First-principles data

PdLi8 (I4/mmm, #139) by HSE06 hybrid DFT → theoretical band-gap energy 0.00 eV
PbNbNO2 (P4/mmm, #123) by HSEsol → theoretical band-gap energy 0.66 eV
C48H26N20 (P-1), at 4.5 GPa by HSE06+D3(BJ) (remark: doubtful: the gap is so narrow that the bands may be crossed or inverted) → theoretical band-gap energy 0.13 eV
M'-type yttrium tantalate, shear strain of +1.2% between the [010] and [001] directions by r2SCAN meta-GGA → theoretical band-gap energy 4.58 eV; vs expt.: unstrained YTaO4 (P2/c): band gap 5.1 eV (powder, absorption edge and luminescence excitation)
Sr2AuSbO6 (C2/m, #12), using the Sr2AuBiO6 cell parameters by HSEsol → theoretical band-gap energy 3.20 eV
tantalum monocarbide (Cmcm, #63) by r2SCAN meta-GGA → theoretical band-gap energy 0.00 eV
HgSbAs (P3m1, #156) by PBEsol+D3 → theoretical band-gap energy 0.00 eV
ordered Cs1.5Rb0.25K0.25AgP (Cm, #8) by HSE06 hybrid DFT → theoretical band-gap energy 1.60 eV